Task: estimate the HSE06+D3 result for Ga2 Te5 (Cmc21) (uniaxially strained by +1.6% along [100]).
Answer: calculated band gap 1.22 eV
Measurements on Ga2 Te5 (I4/m) find a smallest direct gap of 1.36 eV (film, optical absorption corrected for scattering).

Q: What does WC give for O2 Zr1 (P3121) (cell parameters taken from TiO2)?
A: The calculated band gap is 4.72 eV.
When unstrained O2 Zr1 (P21/c) is measured, the band gap is 5.3 eV.

Q: What does AM05 give for TiV2W (Immm)?
A: The calculated band gap is 0.00 eV.

Q: What does LDA give for C30H12O4 (P-1) (P = 4 GPa)?
A: The calculated band gap is 1.09 eV.
Experimentally, C30H12O4 (P-1) has an optical gap of 2.2 eV (film, UV-vis absorption onset).